Simulation summary

| crystal | symmetry | system | functional | remark | result | lab value |
|---|---|---|---|---|---|---|
| ferroelectric strontium bismuth tantalum oxide (100) surface | - | - | r2SCAN meta-GGA | - | non-dissociative H2 adsorption energy with the r2SCAN functional -0.09 eV | - |
| C40 niobium disilicide (0001) surface | - | - | r2SCAN meta-GGA | - | work function 4.03 eV | NbSi2 (P6222): work function 4.18 eV (298 K) |
| BeAlB | F-43m | - | r2SCAN meta-GGA | - | formation energy per atom -0.09 eV atom⁻¹ | - |
| ScInTe3 | C2/m | - | r²SCAN+rVV10 | - | crystal density 5.45 g/cm³; ΔE vs. competing phases 63 meV/atom; cohesive energy 3.74 eV atom⁻¹ | - |
| tetradymite-type Sb2Te2Se | - | - | r²SCAN+D4 | - | net magnetization 0.00 μ_B/atom | - |
| NaPaO3 | Pm-3m | - | HSE06 with spin-orbit coupling | - | HSE06 band-gap energy (SOC included) 4.09 eV; split-off energy Δ_0 at the valence-band maximum in HSE06 1.947 eV; spin splitting at the top of the valence band with the HSE06 hybrid functional 0.000 meV; HSE06 linear spin-splitting constant α_VBM 0.00 eV Å; Rashba-like share of the spin pattern at the top of the valence band (HSE06 hybrid functional) 0.00 %; HSE06 spin splitting at the conduction band minimum 0.000 meV | - |
| Zr2ZnN | Cmcm | - | DFT (PBEsol) | - | shear modulus μ 87 GPa; E 218 GPa | - |
| 2H-tantalum disulphide | - | NM calculation | r²SCAN+D4 | - | formation energy per atom -1.21 eV atom⁻¹ | TaS2 (P63/mmc): formation enthalpy -354 kJ/mol, or -1.223 eV/atom (powder, Kubaschewski's thermochemical tables) |
| AgCu3Ga4Te8 | P1 | - | r²SCAN+rVV10 | - | bulk elastic modulus 56 GPa | - |
| Ba2CdAs2 | Ibam | - | r2SCAN meta-GGA | - | electronic contribution to the dielectric constant from r2SCAN 8.96 | - |
| Ti3PdO | I4/mcm | - | r2SCAN meta-GGA | - | elongation of the equilibrium crystal shape 1.08; equilibrium morphology flatness 1; Wulff area fraction of the main facet family 32 %; area-weighted mean surface energy from the Wulff construction 2.023 J m⁻²; E_form (5 nm NP) -1.197 eV atom⁻¹; Wulff crystal sphericity 0.98 | - |
| Ta3Te4 (11-20) surface | P63/m | - | r²SCAN+rVV10 | - | E_surf 0.77 J m⁻² | - |
| Cd2BeO3 | Cmc21 | - | r2SCAN meta-GGA | - | volume per atom 12.1 Å³ per atom | - |
| Hf14ZrOsO32 (1-31) surface | P1 | - | r2SCAN meta-GGA | - | E_surf 1.46 J m⁻² | - |
| Ta2B (ditantalum boride) | I4/m | - | r2SCAN meta-GGA | - | net magnetization 0.00 μ_B/atom | - |
| Zr2SbP | P63/mmc | - | r2SCAN meta-GGA | - | volume per atom 21.3 Å³ per atom | - |
| Pt3Tl2 (0001) surface | P63/mmc | - | r2SCAN meta-GGA | - | work function 4.22 eV | - |
| Hg2CdTe3 | Cmc21 | - | r²SCAN+rVV10 | - | shear modulus μ 13 GPa; E 35 GPa | - |
| SrPd4Si4 | I4/m | (001) surface | r2SCAN meta-GGA | on (001), next to Pd and Si | E_FS(H2 dissociation, adjacent fragments, r²SCAN) 0.27 eV | - |
| La8GaAl7O24 | R-3 | - | HSE06 hybrid DFT | - | static relative permittivity 26.7 | - |
| Co14Ni | P42/mnm | interstitial F | r2SCAN meta-GGA | with a doubt in its output | F binding energy (one added atom) -0.19 eV | - |
| GaAl7V24O72 | P-1 | - | r2SCAN meta-GGA | - | formation energy per atom -2.62 eV atom⁻¹ | - |
| Sr2Pt7AlAs3 | I-4m2 | - | DFT (PBEsol) | - | net magnetization 0.00 μ_B/atom | - |
| MgB2C2 | Pnnm | (010) surface | HSE06, as a correction to r²SCAN+rVV10 | - | ionization energy I from DFT-HSE06 2.42 eV; depth of the HSE06 conduction band minimum below the vacuum level 0.22 eV | - |